{"formula": "high-temperature Ru2Ge3", "case": "(001) in-plane biaxial strain of +1.5%, no out-of-plane cell relaxation", "xc": "r2SCAN meta-GGA", "average electron effective mass [mₑ]": 2.16}
{"formula": "HfV3O8", "sg": "P2/m", "xc": "DFT (PBE)", "mean atomic volume [A^3/atom]": 11}
{"formula": "FeCd13", "sg": "C2/m", "case": "+3% uniaxial strain along [010], other dimensions held", "xc": "DFT (PBEsol)", "DOS near EF (about ±0.4 eV) [states/eV per atom]": 0.409, "spin polarization around the Fermi energy [%]": -21.29, "largest atomic spin magnetic moment [μB]": 2.271, "axial stress under uniaxial loading (tensile positive) [GPa]": 1.732}
{"formula": "ordered Mg0.5Hg0.5O", "sg": "P3m1, No. 156", "xc": "DFT (PBEsol)", "remark": "without LO-TO splitting", "top zone-centre optical mode [cm^-1]": 563}
{"formula": "CoNiCu", "sg": "Cm", "case": "-2% uniaxial strain along [010]", "xc": "DFT (PBEsol)", "longest Co bond length in the first coordination shell [Å]": 2.524, "mean transverse strain ε_trans [%]": 0.651}
{"formula": "zinc-blende HgSe", "sg": "F-43m", "xc": "PET-MAD-S 1.6 (machine-learned potential)", "remark": "without LO-TO splitting", "top zone-centre optical mode [cm^-1]": 111, "measured": "highest zone-centre phonon 133 cm⁻¹ (90 K, Raman scattering)"}
{"formula": "Cd7 S5 Se2", "sg": "R3m, No. 160", "case": "under uniaxial strain of +2% in the [1-100] direction", "xc": "DFT (PBEsol)", "average electron effective mass [mₑ]": 0.09}
{"formula": "Rb2WCl6", "sg": "Fm-3m", "xc": "PET-OMAD-S (machine-learned potential)", "incompressibility [GPa]": 13}